Computed values

* Co2Sc (P6_3/mmc): r2SCAN meta-GGA volume 13.8 Å³ per atom [lab value: Co2Sc (Fd-3m): volume = 13.63 Å³/atom (diffraction)]
* YbH2 (Pnma): DFT (PBE) volume 11.2 Å³ per atom [lab value: volume = 11.78 Å³/atom (diffraction)]